Benchmark for AgPS3 (C2/m)

Volume: calculated: r²SCAN+rVV10 20.99 Å³/atom; PBEsol 20.76 Å³/atom; r2SCAN 22.27 Å³/atom; SevenNet-0 (machine-learned potential) 24.63 Å³/atom; HSE06+D3 20.13 Å³/atom; r²SCANh 22.32 Å³/atom; PBE+D3(BJ) 20.2 Å³/atom; r²SCAN+D4 21.18 Å³/atom; PET-MAD-S 1.6 (machine-learned potential) 22.11 Å³/atom; PBE 25.24 Å³/atom; HSEsol 21.47 Å³/atom; MACE-MPA-0 (machine-learned potential) 24.73 Å³/atom; PET-OMat-S (machine-learned potential) 24.93 Å³/atom | lab: 21.13 Å³/atom (diffraction)